First-principles data

Crystal & Space group & Case & Functional & Remark & V/N [Å³ per atom] & lab value \\
\hline
Ge2MnTe4 & C2/m & - & MACE-MPA-0 (machine-learned potential) & - & 28 & - \\
Ca2ScNbO6 & Fm-3m & - & DFT-PBEsol & - & 13 & - \\
Cs$_{2}$TiBr$_{4}$Cl$_{2}$ & I4/mmm, no. 139 & - & DFT (LDA) & - & 29 & - \\
Mn-Pb compound Mn$_{3}$Pb & P6$_{3}$/mmc, no. 194 & - & HISS & doubtful & 21 & - \\
ordered AgIn$_{0.5}$Ga$_{0.5}$Te$_{2}$ & I$\bar{4}$2m, no. 121 & - & WC & - & 31 & - \\
Ti$_{3}$WC$_{3}$N & R3m, no. 160 & - & PET-OMat-S (machine-learned potential) & - & 10 & - \\
Cs4BaSr3As2Sb2 & Fmm2 & - & DFT-PBEsol & - & 44 & - \\
LaIrP (lanthanum iridium phosphide) & I4$_{1}$md, no. 109 & - & DFT (LDA) & - & 20 & - \\
Ru-Pt-Zn compound RuPt$_{2}$Zn & I$\bar{4}$m2, no. 119 & - & PET-OMat-S (machine-learned potential) & - & 15 & - \\
post-perovskite CaSnO$_{3}$ & - & - & rigid-ion Morse (force field) & - & 12 & CaSnO3 (Pm-3m): volume 10.97 Å³/atom (diffraction) \\
ordered Ag$_{2}$Si$_{0.5}$Ge$_{0.5}$S$_{3}$ & Cm, no. 8 & - & PET-OMat-S (machine-learned potential) & - & 22 & - \\
Zr$_{2}$CAs & P6$_{3}$/mmc, no. 194 & - & HISS & - & 16 & - \\
AlS (aluminum sulfide) & Pnnm, no. 58 & - & MS0 & - & 23 & - \\
Nb-Co-Ni-Al compound NbCoNiAl & F$\bar{4}$3m, no. 216 & at 3 GPa & DFT-HSE06 & doubtful & 13 & - \\
Al$_{3}$BNP$_{3}$ & Cm, no. 8 & at 2 GPa & SOGGA & - & 15 & - \\
Sc$_{6}$TeO$_{12}$ & R$\bar{3}$, no. 148 & - & SOGGA11 & - & 12 & - \\
Ga$_{2}$Al$_{2}$N$_{3}$As & Pm, no. 6 & - & DFT-PBEsol & - & 13 & - \\
CaSbN & P21/m & - & DFT-r2SCAN & - & 21 & - \\
ordered GeS$_{0.5}$SeTe$_{0.5}$ & P3m1, no. 156 & - & r2SCAN+rVV10 & - & 23 & - \\
Al2STeSe & Cc & - & SCAN+rVV10 & - & 26 & - \\
In$_{3}$B$_{2}$As$_{5}$ & I$\bar{4}$m2, no. 119 & - & PET-MAD-S 1.6 (machine-learned potential) & - & 22 & - \\
Mn$_{5}$Si (manganese silicide) & Cmmm, no. 65 & at 2 GPa & DFT-PBEsol & - & 11 & - \\
Y$_{6}$P$_{3}$TeS$_{2}$ & C2/m, no. 12 & - & DFT-r2SCAN & - & 23 & - \\
K$_{3}$In$_{2}$I$_{5}$ (potassium indium iodide) & I4/mmm, no. 139 & - & DFT-r2SCAN & - & 44 & - \\
V-Mo compound V$_{3}$Mo$_{2}$ & R$\bar{3}$m, no. 166 & under uniaxial strain of -0.75% in the [0001] direction & r2SCAN+SOC & - & 14 & - \\
Mn-Fe-Al compound MnFe$_{2}$Al$_{3}$ & P4/mmm, no. 123 & at 8 GPa & DFT-PBEsol & - & 11 & - \\
CuAgCdSnS$_{2}$Te$_{2}$ & C2, no. 5 & - & DFT-PBEsol & - & 26 & - \\
Sr$_{3}$STe$_{2}$ & I4/mmm, no. 139 & - & DFT-PBEsol & - & 33 & - \\
HfSn$_{2}$S$_{6}$ (hafnium tin sulfide) & R$\bar{3}$, no. 148 & at 0.5 GPa & rVV10 & - & 23 & - \\
TeSe$_{2}$ & C2, no. 5 & under uniaxial strain of -2% in the [010] direction & rVV10 & doubtful: it relaxed to a cell whose proportions differ from the given one's by over 8% & 29 & - \\
ordered Cd$_{0.6}$Mg$_{0.4}$S$_{0.2}$Se$_{0.8}$ & R3m, no. 160 & - & HISS & - & 27 & - \\
Ni-Cu compound Ni$_{3}$Cu$_{2}$ & R$\bar{3}$m, no. 166 & at 8 GPa & r2SCAN+rVV10 & - & 10 & - \\